C11H10O3 (P21): calculated and measured properties

Volume
- calculated, r²SCAN+rVV10: 9.18 Å³/atom
- lab: 10.04 Å³/atom (173 K, diffraction)